{"compound": "C₆Nb₂Sc₃Ta", "space_group": "#12", "system": "(010) surface plane, 9.5 Å thick layer", "method": "hybrid DFT (HSE06)", "work function φ [eV]": 3.55}
{"compound": "LaIrAuAl5", "space_group": "Imm2", "method": "DFT (PBEsol)", "near-Fermi-level density of states (DOS, window half-width ≈ 0.2 eV) [states/eV per atom]": 0.323}
{"compound": "RbSTl", "space_group": "#12", "system": "(110) surface plane, 4.2 Å thick layer", "method": "hybrid DFT (HSE06)", "VBM depth below vacuum [eV]": 4.33}
{"compound": "Al₂As₅BIn₂", "space_group": "#160", "system": "(112̄0) surface plane, 8.0 Å thick layer", "method": "DFT (PBEsol)", "γ_surf [J m-2]": 0.43}
{"compound": "hexagonal delafossite CuO₂Sc", "method": "DFT (r2SCAN)", "lattice parameter a [Å]": 3.216, "unit-cell edge length c [Å]": 11.35, "observed": "a = 3.223, c = 11.413 Å"}
{"compound": "Yb3Cu4Si4", "space_group": "C2/m", "system": "neutral Yb-on-Cu antisite, 33-atom cell", "method": "DFT (r2SCAN)", "average outward displacement of the defect's nearest neighbors [Å]": 0.196, "largest atomic shift in the host crystal [Å]": 0.346}
{"compound": "AlCaFGeO₄", "space_group": "#15", "method": "PBE0", "Debye temperature from elastic constants [K]": 602.3}
{"compound": "ordered Ga₀.₅Al₀.₅Bi", "space_group": "#160", "system": "(112̄0) surface plane, 6.7 Å thick layer", "method": "DFT-LDA", "remark": "doubtful: it includes the strain energy of another functional's geometry", "γ_surf [J m-2]": 0.56}
{"compound": "BiInNi", "space_group": "#216", "system": "(110) surface plane, 4.5 Å thick layer", "method": "DFT-LDA", "work function φ [eV]": 4.12}
{"compound": "S₂SeY₄", "space_group": "#166", "system": "P_{S}, substitution level 1/8", "method": "hybrid DFT (HSE06)", "near-Fermi-level density of states (DOS, window half-width ≈ 0.4 eV) [states/eV per atom]": 0.422}
{"compound": "Cu₂GeS₃", "space_group": "#44", "system": "Mg_{Cu}, substitution level 1/10", "method": "hybrid DFT (HSE06)", "substitutional energy [eV]": -1.35}
{"compound": "GeNi₅", "space_group": "#65", "system": "(100) surface plane, 10.6 Å thick layer", "method": "DFT (PBEsol)", "near-Fermi-level density of states (DOS, window half-width ≈ 0.2 eV) [states/eV per atom]": 1.264, "spin polarisation in the vicinity of the Fermi level [%]": -31.52, "highest spin magnetic moment among all atomic sites [μ_B]": 0.320}